Crystal  Symmetry  Case  Theory  Remark  Result  experiment
rutile germania  P42/mnm  -  DFT (PBEsol)  -  calculated direct band gap 1.146 eV  band gap 4.6 eV (rutile)
ordered Si0.5Ge0.25Sn0.25  P3m1  +1.5% uniaxial strain along [11-20]  DFT-LDA  -  V/N 23.7 Å³ per atom  -
RuPd  P4/mmm  -  DFT (PBEsol)  -  mass per unit volume 12.40 g cm⁻³; average distance from each atom to its closest neighbor 2.670 Å; a-axis lattice constant 2.670 Å; cell length c 3.897 Å; avg. NN distance at the Pd site (12 neighbors) 2.699 Å  -
ordered AlP0.5Sb0.5  R3m  -0.5% biaxial strain in the (0001) plane  DFT-LDA  -  total energy per atom referenced to zero strain 0.544 meV/atom; average in-plane normal stress (+ tensile, − compressive) -0.745 GPa  -
In3P2As  I-4m2  -  DFT (r2SCAN)  -  formation enthalpy -0.37 eV/atom  -
VB2  P63/mmc  at 8 GPa  DFT (PBEsol)  -  a-axis lattice constant 2.897 Å; cell length c 13.22 Å; mass per unit volume 5.018 g cm⁻³; average distance from each atom to its closest neighbor 1.856 Å; avg. NN distance at the V site (10 neighbors) 2.232 Å  VB2 (hexagonal, P6/mmm) at ambient pressure: density 5.1 g/cm³ (theoretical density)
Fe5CoPtNi  P4/mmm  +1.6% uniaxial strain along [010]  DFT (PBE)  -  magnetization M 1.93 μB/atom  -
HfWO5  I4mm  -  DFT (r2SCAN)  -  V/N 19.2 Å³ per atom  -
ordered Ba0.5Sr0.5RuO3  Imm2  -2.4% biaxial strain in the (001) plane, other dimensions held  DFT (PBE)  doubtful  total energy per atom referenced to zero strain 19.19 meV/atom  -
LuEuGa2  Pbcm  -  PBE+U  -  formation enthalpy -0.43 eV/atom  -
Ba4VOs2O12  R-3m  -  PBE+U  -  V/N 13.9 Å³ per atom  -
ordered GaTe0.25Se0.75  P3m1  -  PBE0@PBE  -  calculated direct band gap 1.847 eV  -
ordered Ta1.5Nb0.5CN  P3m1  -  PET-OMat-S (machine-learned potential)  -  Voigt–Reuss–Hill shear modulus 39.39 GPa; polycrystalline Young's modulus (Hill) 111.6 GPa; second-order elastic constant C11 267.4 GPa; second-order elastic constant C12 177.6 GPa; second-order elastic constant C13 202.5 GPa; second-order elastic constant C33 325.0 GPa  -
Li2SrHfGe2  P-62m  -1.2% uniaxial strain along [11-20]  DFT (PBE)  -  a-axis lattice constant 6.916 Å; cell length c 8.909 Å; mass per unit volume 5.779 g cm⁻³; average distance from each atom to its closest neighbor 2.757 Å; d_max from Li to its first coordination shell 2.845 Å; average Poisson strain 0.235 %  -
zinc-blende Si0.5Ge0.5  -  -  DFT (PBE)  -  harmonic mean of the directional hole effective masses 0.132 mₑ  -
tetragonal silicon disulfide  -  -  PET-MAD-S 1.6 (machine-learned potential)  -  V/N 22.4 Å³ per atom  volume 21.34 Å³/atom (diffraction)
Mo3Ag  P2/m  +1.5% uniaxial strain along [100]  EAM (force field)  -  V/N 16.4 Å³ per atom  -
Pb6SSe2Te3  P3m1  -  PET-OMat-S (machine-learned potential)  doubtful: it relaxed to a cell whose proportions differ from the given one's by over 8%; without LO-TO splitting  highest phonon wavenumber at q = 0 (without LO–TO splitting) 188 cm⁻¹  -
LiAgTaNbO6  R3  +2% uniaxial strain along [1-100]  DFT (r2SCAN)  doubtful  CBM effective mass 1.14 mₑ  -
SnS  -  sheet  DFT-LDA  -  calculated direct band gap 1.280 eV  -
InGa2N3  I-4m2  +2% uniaxial strain along [001]  DFT (r2SCAN)  -  lowest q = 0 optical phonon frequency ν_opt (minus sign if imaginary) 125.3 cm⁻¹  -
Cu2ScN2I  I-4m2  -  WC  -  density of states within about 0.2 eV of the Fermi energy 0.329 states/eV per atom  -
Mg2ZnS3  P-3m1  -  GW (G0W0@PBE)  -  calculated E_gap 2.74 eV  -
indium monotelluride  Fm-3m  +1% biaxial strain in the (001) plane  DFT-LDA  -  mass per unit volume 7.075 g cm⁻³; average distance from each atom to its closest neighbor 3.020 Å; shortest Te–neighbor distance in the first coordination shell 3.020 Å; d_max from Te to its first coordination shell 3.069 Å; out-of-plane strain normal to (001) -0.630 %  unstrained InTe (I4/mcm): density 6.29 g/cm³ (298 K)